Simulation summary

Experimentally, LuVO4 (I41/amd) has a density of 6.266 g/cm³ (zircon-type, single crystal, 296 K, X-ray density, single-crystal X-ray diffraction) and a = 7.027, c = 6.231 Å (295 K, powder XRD). DFT (r2SCAN) gives zircon lutetium orthovanadate a density of 6.248 g/cm^3, an average nearest-neighbour interatomic distance of 1.800 Å, an a of 7.033 Å, a cell length c of 6.230 Å and a mean separation ⟨d⟩ between lutetium and its 8 closest neighbors of 2.331 Å.
DFT (r2SCAN) gives Pb3 S2 Se2 Sn1 (space group No. 25) (1:1 superlattice) an average volume per atom of 27.9 A^3/atom.
WC predicts that S1 Se2 Te1 Zn4 (space group No. 82) (1:1 superlattice) has a calculated band gap of 1.05 eV.
DFT (r2SCAN) gives Mn1 Nb1 Ni2 (space group No. 139) a N(E) within ~0.4 eV of EF of 0.677 states/eV per atom, a spin polarisation near the Fermi level of -49.04 % and a maximum local spin moment of 3.064 μB.
PET-MAD-S 1.6 (machine-learned potential) gives Te2 Ti1 Zr1 (space group No. 187) (1:1 superlattice) a heat of formation of -0.89 eV atom⁻¹.
DFT (PBEsol) predicts that Co2Ni (space group Pnma) has an average volume per atom of 10.4 A^3/atom.
DFT (LDA) gives FeCo4ZnGa2 (space group P4/mmm) a heat of formation of -0.24 eV atom⁻¹.
DFT (PBEsol) predicts that Ni1 Pt1 Sc3 Ti1 (space group No. 123) (1:1 superlattice) (remark: doubtful) has a density of 6.904 g/cm^3, an average nearest-neighbour interatomic distance of 2.783 Å, an a of 4.564 Å, a cell length c of 10.08 Å, a mean separation ⟨d⟩ between nickel and its 13 closest neighbors of 2.922 Å and a mean separation ⟨d⟩ between platinum and its 13 closest neighbors of 2.935 Å.